Simulation summary

Formula & Space group & Case & experiment & Functional & Remark & Average volume per atom [A^3/atom] \\
\hline
Sn₂PtSe₅S & Cm, monoclinic & - & - & r2SCAN+D3(BJ) & - & 24 \\
Be₂Zn₅S₇ & R3m, rhombohedral & - & - & r2SCAN & - & 18 \\
Cu5Zn4In & P4/mmm & +1.6% uniaxial strain along [110] & - & MACE-MPA-0 (machine-learned potential) & - & 14 \\
Nb₂FeZn & P4/mmm, tetragonal & - & - & PBEsol & - & 15 \\
1T-TiS₂ & - & - & volume = 19.14 Å³/atom (diffraction) & GFN1-xTB (tight binding) & doubtful: it relaxed to a cell whose proportions differ from the given one's by over 8% & 17 \\
Rb₄WO₅ & I4, tetragonal & - & - & SevenNet-l3i5 (machine-learned potential) & - & 22 \\
Ti₄VGa₃ & I4/mmm, tetragonal & - & - & r2SCAN & - & 15 \\
TaAu₃ & Pm-3m, cubic & - & - & WC & - & 18 \\
Cd₂Zn₄S₂TeSe₃ & Cm, monoclinic & uniaxially strained by -1% along [001] & - & PBEsol & - & 24 \\
SrAsH & R3m, rhombohedral & under biaxial strain of -1.5% in the (0001) plane & - & r2SCAN & - & 22 \\
PbZn₂O₃ & Immm, orthorhombic & - & - & HSE06 & - & 13 \\
HfSe3 & Cmcm & at 1 GPa & - & r2SCAN+D3(BJ) & doubtful & 23 \\
InGa₃As₃Sb & P3m1, trigonal & - & - & BEEF-vdW & - & 27 \\
PdAg & Pmmn, orthorhombic & - & - & EAM (force field) & - & 16 \\
YFe₂Al₂ & I4/mmm, tetragonal & ferromagnetic & - & r2SCAN & doubtful & 17 \\
CuWS4 & P2/c & at 4 GPa & - & PBEsol & - & 16 \\
alpha-PbO & - & - & volume = 19.68 Å³/atom (77 K, diffraction) & r2SCAN+rVV10 & - & 20 \\
Tl₃GaAlSb₅ & Imm2, orthorhombic & under biaxial strain of +0.8% in the (010) plane & - & r2SCAN & - & 34 \\
cotunnite-type CdF₂ & - & under biaxial strain of +1% in the (010) plane & unstrained CdF2 (Fm-3m): volume = 13.03 Å³/atom (diffraction) & HSE06 & - & 13 \\
RhCo3Al4 & P4/mmm & +1.5% uniaxial strain along [001] & - & SOGGA & - & 12 \\
Cs₂PbF₂Cl₄ & I4/mmm, tetragonal & - & - & r2SCAN & - & 30 \\
stishovite (SiO₂) & P4₂/mnm, tetragonal & - & volume = 7.76 Å³/atom (diffraction) & BKS (force field) & - & 8 \\
Cu & Fm-3m & -1.5% uniaxial strain along [001] & unstrained Cu (Fm-3m): volume = 11.60 Å³/atom (diffraction) & r2SCAN & - & 11 \\
Ir3Ni3Ge2Si2 & Cm & - & - & PET-OMat-S (machine-learned potential) & - & 14 \\
Ga₂Al₄P₅As & P3m1, trigonal & under biaxial strain of -3% in the (0001) plane & - & PBEsol & - & 20 \\
Sc₂Cr₂CSi₂ & C2/m, monoclinic & uniaxially strained by +1% along [001] & - & r2SCAN & - & 14 \\
Ca₃SeO₆ & R-3, rhombohedral & - & - & SevenNet-l3i5 (machine-learned potential) & - & 13 \\
Hf₂Zr₂CN₃ & P3m1, trigonal & under biaxial strain of +1.5% in the (0001) plane & - & MACE-MPA-0 (machine-learned potential) & - & 13 \\
Sc₃Zn₄Si₄ & Immm, orthorhombic & uniaxially strained by -2.4% along [010] & - & PET-OMAD-S (machine-learned potential) & - & 16 \\
InGa5PSb5 & P3m1 & - & - & PET-OMat-S (machine-learned potential) & - & 30 \\
PdNb₂Se₆ & C2/m, monoclinic & under biaxial strain of -1.5% in the (100) plane & - & r2SCAN+D3(BJ) & - & 21 \\
BaZnSb2 & P4/nmm & +0.8% biaxial strain in the (001) plane & - & PET-OMAD-S (machine-learned potential) & - & 29 \\